How well do first-principles methods describe Ni2SiO4 (Pnma)?

Mean speed of sound. Calculations give 4.53 km/s with r²SCAN+U. Experiment gives 4.464 km/s (measured elastic constants).

Static dielectric constant. Calculations give 7.17 with r²SCAN+U and HSE06. In the lab it is 7.04 (olivine, ceramic, microwave frequency, 95.7% dense, Hakki-Coleman resonator).

Shear modulus. Calculations give 80 GPa with DFT-r2SCAN, 81 GPa with r²SCAN+U and 82 GPa with r²SCAN+U+rVV10. In the lab it is 79.5 GPa (Brillouin spectroscopy) and 80 GPa (olivine, single crystal, 298 K, isotropic average).

Debye temperature. Calculations give 622 K with r²SCAN+U. In the lab it is 622.2 K (olivine, 298 K, from elastic constants, from Hill average of measured single-crystal elastic constants, Brillouin scattering).

Longitudinal speed of sound. Calculations give 7.42 km/s with r²SCAN+U. In the lab it is 7.445 km/s (olivine, single crystal, 298 K, Hill average of single-crystal constants, Brillouin scattering) and 7.2 km/s (olivine structure, polycrystal, bulk density 4.798 g/cm3).

Transverse speed of sound. Calculations give 4.06 km/s with r²SCAN+U. In the lab it is 4.049 km/s (olivine, 298 K, Hill average from measured single-crystal elastic constants, Brillouin scattering).